Calculated properties

We ran EAM (force field) on C16 Zr2Ni in I4/mcm (uniaxial strain ε = +1.5% along [110]) and found that its volume is 17.9 Å^3/atom. Experimentally, unstrained Zr2Ni (I4/mcm) has a volume of 18.47 Å³/atom (diffraction).
We ran rev-vdW-DF2 on WSSe in R3m (+1% biaxial strain in the (0001) plane) and found that its volume is 19.5 Å^3/atom.
We ran LDA on BaHgBiH in P4/nmm and found that its volume is 23.5 Å^3/atom.
When B2 PdCu in Pm-3m is calculated with GGA-PBEsol, the volume is 13.0 Å^3/atom. In experiments on it, the volume is 13.34 Å³/atom (diffraction).
When ordered ZnGa1.5Al0.5O4 in R-3m ((0001)-plane biaxial strain: +1.5%) is calculated with GGA-PBEsol, the volume is 10.3 Å^3/atom.
When Sc3RuAl3Sn2 in P-62m is calculated with rev-vdW-DF2, the volume is 19.5 Å^3/atom.
We ran AM05 on TiTaMnNi in F-43m and found that its volume is 13.4 Å^3/atom.
We ran HSE on ZrSi2 in Cmcm ((001)-plane biaxial strain: -2%) and found that its volume is 16.1 Å^3/atom. Experimentally, unstrained ZrSi2 (Cmcm) has a volume of 16.79 Å³/atom (diffraction).